DFT results

Calculations on SnGe2S3 in P3m1, #156 with DFT-r2SCAN yield a ρ of 3.69 g/cc, an energy relative to competing phases of 125 meV atom⁻¹ and an atomization energy per atom of 3.56 eV/atom.
With DFT-PBEsol, we obtain for FeB-type YPt in Pnma, #62 an intrinsic resistivity at 300 K of 20.9 μΩ·cm.
Calculations on perovskite-type Sc3InB with DFT (LDA) yield a formation enthalpy of -0.42 eV/atom.
When BiBr3 (P21/c) is measured, the density is 5.7 g/cm³ (298 K). Calculations on BiBr3 in R-3 with HSE06+D3 yield a calculated minimum direct band gap of 3.50 eV and a ρ of 5.50 g/cc.
With DFT-r2SCAN, we obtain for PbSiO4 in I41/amd, #141 a ρ of 7.13 g/cc, an energy relative to competing phases of 131 meV atom⁻¹ and an atomization energy per atom of 5.00 eV/atom.
Calculations on AlSiF7 in Imma, #74 with DFT-HSE06 yield a calculated electronic band gap of 10.03 eV.
Calculations on ScNb3Ru4 in P4/mmm, #123 with DFT-r2SCAN yield a ρ of 9.57 g/cc, an atomization energy per atom of 6.47 eV/atom and a DOS at the Fermi level of 0.79 per eV per atom.
With HSE06+D3, we obtain for HgBr2 in Cmc21, #36 a magnetic moment per atom of 0.00 μ_B/atom.
Calculations on ScHfN2 in R-3m, #166 with DFT-r2SCAN yield a formation enthalpy of -2.11 eV/atom.
In the lab, LiMnO2 (Pmmn) shows a formation enthalpy of -839.4 kJ/mol (powder, 300 K). Calculations on LiMnO2 in I41/amd, #141 with r²SCAN+U yield a formation enthalpy of -2.15 eV/atom.
Calculations on MgPdCd in Pnma with DFT-r2SCAN yield a formation enthalpy of -0.45 eV/atom.
Calculations on Ba2BiSbI2 in P-4m2, #115 with r²SCAN+rVV10 yield a calculated electronic band gap of 0.00 eV.
With DFT-HSE06, we obtain for Pt2Ge6Ir2S7 in Cmc21, #36 a calculated electronic band gap of 1.86 eV.
In the lab, InSb (F-43m) shows a density of 5770 kg/m³ (cubic -43m) and a cohesive energy of 128 kcal/mol, or 2.78 eV per atom (four-coordinate structure). Calculations on InSb-I with r²SCAN+rVV10 yield a ρ of 5.67 g/cc, an energy relative to competing phases of -183 meV atom⁻¹ and an atomization energy per atom of 2.92 eV/atom.
In the lab, KPO3 (amorphous) shows a refractive index of 1.474 (at 546.1 nm). With r²SCAN with independent particles and HSE06's gap, at long wavelengths, we obtain for KPO3 in P21/c, #14 (gap: HSE06, wavelength: 589, thickness: 500) an index of refraction n(λ → ∞) at the independent-particle level of 1.53 and an IPA birefringence Δn(0) in the static limit of 0.021.
Calculations on KAlAs2 in P42/ncm, #138 with r²SCAN+rVV10 yield a V/N of 27.2 A^3/atom.
With DFT-r2SCAN, we obtain for ThBe2Sn2 in P-3m1, #164 a formation enthalpy of -0.11 eV/atom.
In the lab, Sc2O3 (Ia-3) shows a band gap of 6.0 eV (approximate). With GW (G₀W₀@r²SCAN), we obtain for Gd2S3-type Sc2O3 a calculated electronic band gap of 4.53 eV.
Calculations on Li3YAs2 in P-3m1, #164 with GW (G₀W₀@r²SCAN) yield a calculated electronic band gap of 0.98 eV.
Calculations on Li2SrO2 in P-3m1, #164 with r²SCAN+rVV10 yield a V/N of 11.8 A^3/atom.
With DFT-r2SCAN, we obtain for AgP2 in P21/c, #14 an ion-clamped dielectric constant (r²SCAN) of 12.43.
Calculations on SrRuB in P4/nmm, #129 with isotropic Eliashberg theory in PBEsol yield an isotropic Migdal–Eliashberg critical temperature of 0.0 K.
With vdW-DF-cx, we obtain for Tl3(BH4)Cl2 in P3m1, #156 a formation enthalpy of -0.43 eV/atom.
In experiments on TaSbO4 (phase not stated), the band gap is 3.7 eV (powder). With DD-RSH-CAM with spin-orbit coupling, we obtain for TaSbO4 in C2/c, #15 a calculated electronic band gap of 3.98 eV.